Simulation summary

## YPd2Ga (Pnma)
LDA results
remark: doubtful: it includes the strain energy of another functional's geometry
formation energy: -0.91 eV/atom

## FeB (Cmcm)
PET-OMat-S (machine-learned potential) results
bulk modulus: 250 GPa
observed: FeB (Pnma): bulk modulus 248 GPa (powder, X-ray diffraction in a diamond anvil cell to 24 GPa)